DFT results

| compound | symmetry | system | method | remark | result | measured |
|---|---|---|---|---|---|---|
| IrCoGe₂ | P4/mmm | (110) surface plane, 8.2 Å film | vdW-DF2 | - | net moment 0.00 μB/atom | - |
| TaMnB4 | P6/mmm | neutral B vacancy, 48-atom cell, from the pure elements | HSE06 | doubtful: it includes the strain energy of another functional's geometry | defect formation energy 0.43 eV | - |
| gallium(III) oxide (Ga₂O₃) | P6₃/mmc | - | HSE06 | - | computed widest gap near the Fermi level 3.888 eV; computed gap between filled and empty levels 3.888 eV | Ga2O3 (monoclinic beta, C2/m): band gap 4.56 eV (ceramic, UV-vis absorption) |
| Fe5Co2Pd2Ni | P4/mmm | Mn substituting for Fe (next to 4 Co, 4 Fe and 4 Pd), 20% Mn | r2SCAN | doubtful: the k-mesh, or the interpolation on it, may be too coarse | net spin moment of the cell 20.72 μB | - |
| YbPt₂ | Fd-3m | Pt-site Cu, 1 in 16 | r2SCAN | - | density of states within about 0.4 eV of the Fermi level 4.531 states/eV per atom | - |
| Rb2CdZn2S4 | C2/m | (010) surface, 7.7 Å film | r2SCAN | - | computed band gap 2.09 eV | - |
| LaAuS₂ | Pnnm | S-site N, 1 in 16 | r2SCAN+D4+SOC | doubtful: it includes the strain energy of another functional's geometry | substitution energy 3.20 eV | - |
| Ti₂AlN | P6₃/mmc | - | PBEsol+DMFT | - | largest lasting moment of a d shell in the paramagnet 0.059 μB; largest instantaneous moment of a d shell 1.554 μB | - |
| Sr3SSe2 | P-3m1 | (11-20) surface, 10.8 Å film | HSE06 | - | ionization energy 4.56 eV | - |
| GdH₂O₂Cl | P2₁/m | Gd-site La, 1 in 4 | PET-OMat-S (machine-learned potential) | - | substitution energy -0.22 eV | - |
| SnGe3SeSTe2 | Pm | - | PET-OMat-S (machine-learned potential) | - | volume 27.7 Å³/atom | - |
| CuPN2 | I-42d | In substituting for Cu, 1 in 8 | r2SCAN | doubtful | substitution energy 3.79 eV | - |